Simulation summary

Compound & Symmetry & Case & Functional & Result & observed \\
\hline
AlB2-type magnesium diboride & - & - & DFT (PBEsol) & mean density of states in a window of roughly ±0.2 eV centred on EF 0.233 states/eV per atom; mean carrier speed at the Fermi energy 8.424 10⁵ m/s & - \\
In3GaP2Sb2 & Cm & - & DFT (PBEsol) & Voigt–Reuss–Hill shear modulus 26.86 GPa; aggregate Young's modulus Y (VRH) 69.22 GPa; VRH Poisson's ratio 0.288; HV (empirical estimate) 4.056 GPa; polycrystalline P-wave velocity 4.131 km/s; transverse wave speed cT in a polycrystalline solid 2.252 km/s & - \\
sodium tribromide (NaBr₃) & #2 & - & r2SCAN meta-GGA & volume 33 Å3/atom & - \\
Na₄Zr₂Se₃S₃ & #8 & - & PET-OMat-S+D3(BJ) (machine-learned potential) & volume 23 Å3/atom & - \\
SrAu₂GeS₂Se₂ & #5 & - & DFT (PBEsol) & average nearest-neighbor distance around Au (CN = 4) 2.702 angstrom & - \\
TiNbRu2 & Cmcm & - & HISS & theoretical VBM–CBM gap 0.0 eV & - \\
Li2HgPbTe4 & I-42m & - & r2SCAN meta-GGA & volume 34 Å3/atom & - \\
Ba3Ca & Fm-3m & - & MS2 & mean density of states in a window of roughly ±0.2 eV centred on EF 1.644 states/eV per atom & - \\
Pb₃SnS₄ & #123 & - & r2SCAN+SOC & enthalpy of formation -0.5 eV per atom & - \\
ZrMoN & Pmn21 & - & DFT (PBEsol) & bulk elastic modulus 243 GPa & - \\
Y2NiAuC & P4/mmm & - & DFT (PBEsol) & lowest optical phonon frequency at Γ (imaginary shown as negative) 43.65 cm^-1; phonon-limited basal-plane resistivity at 300 K 34.43 μΩ-cm; e-ph resistivity at 300 K (I ∥ c) 15.78 μΩ-cm; e-ph coupling constant 0.439; electron MFP at 300 K 4.980 nm & - \\
GeSi₃ & #115 & +3% shear strain between [100] and [001] & MN15 & theoretical VBM–CBM gap 1.9 eV & - \\
InAl₄P₅ & #82 & - & DD-r2SCANH & theoretical VBM–CBM gap 2.6 eV & - \\
HfSSe & P3m1 & +2% biaxial strain in the (0001) plane, other dimensions held & r2SCAN+D3(BJ) & average nearest-neighbour interatomic distance 2.611 angstrom; shortest center-to-vertex distance in the S coordination polyhedron 2.559 angstrom; maximum first-shell S–neighbour separation r_max 2.572 angstrom & - \\
HgMg₃STe₃ & #156 & - & r2SCAN+rVV10 & hole effective mass (harmonic mean over directions) 0.272 m₀ & - \\
lonsdaleite elemental silicon & - & +1.5% biaxial strain in the (10-10) plane & r2SCAN meta-GGA & volume 21 Å3/atom & unstrained Si (Fd-3m): volume = 20.02 Å³/atom (diffraction) \\
aluminium niobate (AlNbO₄) & #65 & -1.5% uniaxial strain along [100] & HSE06 hybrid DFT & theoretical minimum direct band gap 3.116 eV; energy relative to the unstrained structure 4.794 meV per atom; uniaxial stress (tension positive) -9.644 GPa & - \\
V₄AuGa & #65 & - & MACE-MPA-0 (machine-learned potential) & Voigt–Reuss–Hill shear modulus 51.33 GPa; aggregate Young's modulus Y (VRH) 137.3 GPa; VRH Poisson's ratio 0.338; polycrystalline P-wave velocity 4.845 km/s; transverse wave speed cT in a polycrystalline solid 2.399 km/s; Debye temperature derived from elastic moduli 328.0 K & - \\
TaCu2In & Fm-3m & +3% biaxial strain in the (110) plane, other dimensions held & HSE06 hybrid DFT & theoretical VBM–CBM gap 0.0 eV & - \\
Rh₃Al & #127 & on the lattice of Pd3Al & r2SCAN meta-GGA & ρ(300 K) 23 μΩ-cm & - \\
Co2NiAl3 & C2/m & -3% biaxial strain in the (001) plane & BEEF-vdW & volume 12 Å3/atom & - \\
Sr₃In₂O₅Se & #123 & on the lattice of Ba3In2O5Se & HSE06 hybrid DFT & lowest optical phonon frequency at Γ (imaginary shown as negative) -94.90 cm^-1 & - \\
CdBe₅S₄Te₂ & #156 & - & HSE06 hybrid DFT & enthalpy of formation -0.7 eV per atom & - \\
VWIrCu & Pmmm & - & DFT (PBEsol) & bulk elastic modulus 276 GPa & - \\
half-Heusler HfPtGe & - & at 15 GPa & DFT (PBEsol) & lowest optical phonon frequency at Γ (imaginary shown as negative) 199.0 cm^-1; isotropic average of the lattice thermal conductivity tensor at 300 K 27.45 W m⁻¹ K⁻¹; κl,avg (300 K, no isotope scattering) 28.17 W m⁻¹ K⁻¹ & - \\
Ti2VCu & P42/mmc & - & r2SCAN+D3(BJ) & theoretical VBM–CBM gap 0.0 eV & - \\
NOCl & P21/c & - & PET-MAD-S 1.6+D3(BJ) (machine-learned potential) & lowest optical phonon frequency at Γ (imaginary shown as negative) 50.13 cm^-1 & - \\
VPd₂ & #63 & - & v2-sregTM & mean density of states in a window of roughly ±0.2 eV centred on EF 0.660 states/eV per atom; spin polarisation of the electronic states near the Fermi level 2.24 %; largest local magnetic moment (spin contribution) 0.604 μB & - \\
Rb₂MgH₄ & #139 & - & r2SCAN+D4 & volume 17 Å3/atom & - \\
InGaAl2P4 & Cm & - & GAM & theoretical minimum direct band gap 2.090 eV & - \\
Cs₂AgAs & #63 & +4.5% biaxial strain in the (001) plane, other dimensions held & DFT-LDA & theoretical minimum direct band gap 0.675 eV & - \\
Sn₃Pb₃Si₄Ge₂ & #8 & - & HSE06 hybrid DFT & Sn₃Si₂Ge–Pb₃Si₂Ge mixing energy (Imm2 endmembers as reference) 9.432 meV per atom & - \\